r²SCAN gives CsRbF2 [#227] a volume of 24.7 A^3/atom. r²SCAN gives Gd6FeTe2 [#189] a volume of 27.9 A^3/atom. HSEsol predicts that rhombohedral AgSbTe2 has a volume of 27.2 A^3/atom. In experiments on AgSbTe2 (P4/mmm), the volume is 27.91 Å³/atom (293 K, diffraction). r²SCAN gives LiCaCo2B2 [#65] a volume of 11.9 A^3/atom. r²SCAN gives Ni2MnAl [#139] a volume of 12.0 A^3/atom. r²SCAN+U predicts that Na3FeF6 [P21/c] has a volume of 12.3 A^3/atom. Experimentally, Na3FeF6 (P21) has a volume of 12.60 Å³/atom (diffraction). r²SCAN+rVV10 predicts that VSeI [#164] has a volume of 26.8 A^3/atom. GGA-PBE gives La3UGe8 [P-4m2] a volume of 23.6 A^3/atom. r²SCAN predicts that HgAuF4 [#2] has a volume of 17.4 A^3/atom. GGA-PBE predicts that Heusler Ni2FeSn has a volume of 13.6 A^3/atom. HSE predicts that LuAgF4 [#174] has a volume of 12.7 A^3/atom. r²SCAN+rVV10 predicts that U2CSe2 [#62] has a volume of 20.5 A^3/atom. r²SCANh predicts that PbS2O7 [#15] has a volume of 18.4 A^3/atom. GGA-PBE gives CsMg2Au2 [I4/mmm] a volume of 31.5 A^3/atom. r²SCAN gives trirutile Li2TiF6 a volume of 10.5 A^3/atom. Experiment gives it a volume of 10.64 Å³/atom (diffraction). r²SCAN predicts that HfZr3Ir4Sb4 [P-43m] has a volume of 21.1 A^3/atom. r²SCAN+U gives orthorhombic CrVO4 [#63] a volume of 11.5 A^3/atom. Experimentally, it has a volume of 11.38 Å³/atom (diffraction). GGA-PBE predicts that SrSeO3 [#14] has a volume of 16.8 A^3/atom. When SrSeO3 (P21/m) is measured, the volume is 15.29 Å³/atom (295 K, diffraction). r²SCAN+rVV10 predicts that CsSrBr3 [#127] has a volume of 40.0 A^3/atom. r²SCAN gives Co2NiAl4 [P4/mmm] a volume of 12.9 A^3/atom. r²SCAN predicts that LaIr3Be2 [#191] (spin-restricted) has a volume of 15.1 A^3/atom. r²SCAN+rVV10 predicts that YRhTe [#186] has a volume of 21.6 A^3/atom. r²SCAN+U gives CuCoMnF6 [#7] a volume of 12.0 A^3/atom. r²SCAN predicts that ZnNi3Fe2O8 [Cm] has a volume of 10.0 A^3/atom.